DFT results

DD-r2SCANH with spin-orbit coupling gives tetragonal NaGaGeSe₄ (space group I4̄) a calculated VBM–CBM gap of 3.34 eV.
r2SCAN gives Ca4Dy2NiAl2O11 (space group Immm) (remark: 4f levels left out) a calculated VBM–CBM gap of 1.98 eV.
HSE06 predicts that orthorhombic NaSmCoTaO₆ (space group Pmn2₁) (remark: 4f levels left out) has a calculated VBM–CBM gap of 3.29 eV.
r2SCAN+D4 gives tetragonal TiSiTe (space group P4/nmm) a calculated VBM–CBM gap of 0.00 eV.
DD-r2SCANH with spin-orbit coupling gives monoclinic ordered Na₂AlTa₀.₅Nb₀.₅O₅ (space group Pm) a calculated VBM–CBM gap of 5.10 eV.
r2SCANh predicts that monoclinic InGa₂N₃ (space group Cc) has a calculated VBM–CBM gap of 1.97 eV.
DD-r2SCANH with spin-orbit coupling predicts that monoclinic Cs₂TiSnW₂O₈(AsO₄)₂ (space group Pm) has a calculated VBM–CBM gap of 6.37 eV.
HSE06 predicts that tetragonal boron monosulfide (space group I4/m) has a calculated VBM–CBM gap of 2.91 eV. Measurements on BS (rhombohedral layered r-BS, R-3m) find a band gap of 3.1 eV (powder, 300 K, UV-visible absorption spectroscopy).